First-principles data

| Compound | Space group | Case | Functional | Remark | Result | expt. |
|---|---|---|---|---|---|---|
| TlPbI3 | Cmcm | - | r2SCAN0 | - | unit cell dimension a 4.659 angstrom; cell length b 15.257 angstrom; length of lattice vector c 11.860 angstrom | a = 4.622, b = 14.871, c = 11.814 Å (295 K, powder X-ray diffraction, on the paper's own axes) |
| orthorhombic gadolinium scandate | - | structure from r2SCAN relaxation | HISS | - | calculated lowest direct bandgap 7.12 eV | - |
| Heusler Rh2MnSn | Fm-3m, cubic | - | vdW-DF2 | - | cell volume per atom 16.8 Å3/atom | volume 15.20 Å³/atom (diffraction) |
| monoclinic Cu2GeS3 | Cc | - | revPBE+D3 | - | isotropic shear modulus 33.0 GPa; Young's modulus (isotropic average) 87.6 GPa; aggregate Poisson's ratio 0.329; single-crystal elastic constant C11 142 GPa; single-crystal elastic constant C12 62.2 GPa; single-crystal elastic constant C13 53.7 GPa | - |
| C15 HfV2 | Fd-3m | - | vdW-DF3-opt2 | - | unit cell dimension a 7.245 angstrom | a = 7.387 Å (diffraction) |
| B3 beryllium sulphide | - | - | vdW-DF-cx | - | cell volume per atom 14.4 Å3/atom | - |
| NbIr | P4/mmm | - | AM05 | - | bulk modulus K 285 GPa | bulk modulus 301 GPa (CuAu type) |
| EuCdGeS4 | Ama2, orthorhombic | - | HSE06+D3 | - | calculated lowest direct bandgap 2.05 eV | band gap 2.5 eV |
| CdCl2-type nickel(II) chloride | R-3m, rhombohedral | - | PBE+U | - | magnetic moment per atom 0.67 Bohr magnetons per atom | - |
| Ru2VGe | Fm-3m | - | AM05 | - | unit cell dimension a 5.942 angstrom | - |
| m-zirconium dioxide | - | - | HSE06, Reuss's bound, as under hydrostatic pressure | - | bulk modulus K 201 GPa | bulk modulus 210 GPa (ZrO2 type, 7-coordinated) |
| lead bromofluoride | P4/nmm, tetragonal | - | r2SCAN+rVV10 | - | E_coh 3.71 eV atom⁻¹ | - |
| 3C-silicon carbide | F-43m, cubic | - | r²SCAN | - | high-frequency relative permittivity 6.52 | electronic permittivity 6.52 (3C) |
| karrooite (magnesium dititanate) | Cmcm, orthorhombic | - | BEEF-vdW | - | cell volume per atom 11.8 Å3/atom | volume 11.37 Å³/atom (diffraction) |
| Hf3Ge2 | P4/mbm | - | vdW-DF-cx | - | unit cell dimension a 7.090 angstrom; length of lattice vector c 3.652 angstrom | a = 7.06, c = 3.72 Å (U3Si2 type) |
| phosphorus pentaselenide | P21/c, monoclinic | geometry: r2SCAN-rVV10 | G₀W₀@r2SCAN, plus r2SCAN's shift by spin-orbit coupling | - | calculated lowest direct bandgap 2.33 eV | - |
| double perovskite barium nickel tungstate | - | - | vdW-DF-cx | - | unit cell dimension a 8.026 angstrom | a = 8.075 Å (polycrystal, powder X-ray diffraction) |
| boron suboxide | R-3m, rhombohedral | - | revPBE | - | single-crystal elastic constant C33 449 GPa; single-crystal elastic constant C44 176 GPa; single-crystal elastic constant C66 226 GPa | - |
| rock-salt calcium telluride | - | geometry: r2SCAN-rVV10 | an optimally tuned hybrid with spin-orbit coupling | - | calculated lowest direct bandgap 3.95 eV | - |
| Mo5Ge3 | P63/mcm | - | revPBE+D3 | - | site-resolved spin magnetic moment of Mo 0.00 μB | - |
| Ti3GeC2 MAX phase | - | - | BEEF-vdW | without LO-TO splitting | highest phonon wavenumber at q = 0 (without LO–TO splitting) 655 cm^-1 | highest zone-centre phonon 664 cm⁻¹ (highest Raman-active mode, A1g, Raman spectroscopy) |
| B20 PdGa | - | - | r2SCAN+rVV10 | - | E_coh 4.41 eV atom⁻¹ | - |
| cubic silver(I) molybdate | - | - | r2SCAN0 | - | calculated lowest direct bandgap 4.72 eV | optical gap 3.38 eV (the highest of five samples, the lowest being 3.30 eV, at an unstated temperature, by diffuse reflectance, on a powder) |
| monticellite (calcium magnesium orthosilicate) | - | - | r²SCAN | - | E_coh 6.04 eV atom⁻¹ | - |
| GdCd4O(BO3)3 | Cm, monoclinic | structure from r2SCAN relaxation | PBE0 | - | calculated energy band gap 4.44 eV | - |
| palladium iodate | Pbca, orthorhombic | - | PBE | - | unit cell dimension a 6.536 angstrom; cell length b 6.661 angstrom; length of lattice vector c 14.494 angstrom | a = 5.839, b = 6.037, c = 15.071 Å (293 K, diffraction, on the paper's own axes) |
| hcp magnesium metal | P63/mmc, hexagonal | - | r2SCANh | - | isotropic shear modulus 24.1 GPa; Young's modulus (isotropic average) 60.1 GPa; aggregate Poisson's ratio 0.249; single-crystal elastic constant C11 68.3 GPa; single-crystal elastic constant C12 27.6 GPa; single-crystal elastic constant C13 21.3 GPa | shear modulus 17.7 GPa (hexagonal), Young's modulus 44 GPa (hcp, 293 K), Poisson's ratio 0.29 (polycrystal, 295 K), C11 58.1 GPa, C12 26.2 GPa (experimental value quoted from the AIP Handbook), C13 21.7 GPa |
| Ca3Cr2Si3O12 garnet | - | - | rVV10 | - | E_f -2.95 eV atom⁻¹ | formation enthalpy -6034.6 kJ/mol (uvarovite, 298 K) |
| 2MC-Sb5O7I | - | - | vdW-DF2 | - | unit cell dimension a 7.125 angstrom; cell length b 13.129 angstrom; length of lattice vector c 14.229 angstrom; beta 120.76 deg | - |
| rock-salt NbC | Fm-3m | - | RPBE | - | bulk modulus K 290 GPa | bulk modulus 307 GPa (initial value from lattice parameter compression, shock-based marker pressure scale, high-pressure X-ray diffraction) |
| GdAg2 | I4/mmm | - | r2SCANh | - | site-resolved spin magnetic moment of Gd 7.16 μB | - |
| rhombohedral boron carbide | - | - | optB86b-vdW | - | single-crystal elastic constant C33 518 GPa; single-crystal elastic constant C44 142 GPa; single-crystal elastic constant C66 190 GPa | - |